DFT results

At the PBEsol level, Ti4C2AsSe in P-6m2, hexagonal shows a ΔHf of -1.09 eV/atom. At the LC-ωPBE level, Sr3NiO4 in Pm-3m (on the lattice of Sr3PbO4) shows a largest on-site spin moment of 1.776 Bohr magnetons. According to PBEsol, Si3Ge5O16 in P1, triclinic (at 3 GPa) has an effective mass of electrons of 0.44 m0. At the r²SCAN level, Y5TiZn6 in Immm, orthorhombic shows a V/N of 21.2 Å³/atom. According to r²SCAN, KGaC2O6 in R-3, rhombohedral has a mass density of 3.193 g cm⁻³, an average nearest-neighbor distance ⟨dNN⟩ of 1.499 Å, a unit cell dimension a of 4.762 Å, a length of lattice vector c of 18.18 Å and a mean distance between the gallium site and the 6 closest atoms of 1.975 Å. According to PET-OMAD-S (machine-learned potential), La8IrRuZn6 in Cmmm, orthorhombic has a V/N of 24.2 Å³/atom. At the r²SCAN level, IrRh3Ni12 in Imm2, orthorhombic shows a ΔHf of 0.30 eV/atom. At the SOGGA level, Cs2MgSi in Cmcm, orthorhombic shows a compression modulus of 13 GPa. According to r²SCAN, Al2B3As3Sb2 in Imm2, orthorhombic has a V/N of 19.2 Å³/atom. According to HSE06, infinite-layer LaNiO2 (uniaxial strain ∥ [001]: +2.4%, transverse dimensions constant) has a computed bandgap of 0.00 eV. At the PET-OMAD-S (machine-learned potential) level, In2O3 in C2/m, monoclinic shows a V/N of 12.3 Å³/atom. Experiment gives In2O3 (R-3c) a volume of 12.61 Å³/atom (diffraction). At the rev-vdW-DF2 level, C6H3I3 in P2_12_12_1, orthorhombic shows a computed minimum direct band gap of 2.738 eV. According to PET-MAD-S 1.6 (machine-learned potential), TaTcIrAl in P-43m, cubic has a G_VRH of 118.4 GPa, a Young's modulus (Voigt–Reuss–Hill average) of 300.2 GPa, an ω_max(Γ) of the simulation cell of 337.5 cm^-1, a relative energy vs. F-43m ordering of 20.12 meV/atom, a Poisson's ratio (Voigt–Reuss–Hill average) of 0.267 and a longitudinal wave velocity of the polycrystalline aggregate of 5.183 km/s. According to r²SCAN, NbSi7C8 in P3m1, trigonal has a V/N of 10.8 Å³/atom. At the Stillinger-Weber (force field) level, CdHgZn2Se4 in Pm shows a compression modulus of 60 GPa. According to HSE06, CsVN2 in Fd-3m, cubic has a computed minimum direct band gap of 1.280 eV, a G_VRH of 52.40 GPa, a Young's modulus (Voigt–Reuss–Hill average) of 137.3 GPa, a second-order elastic constant C11 of 168.3 GPa, a second-order elastic constant C12 of 96.44 GPa and a second-order elastic constant C44 of 67.49 GPa.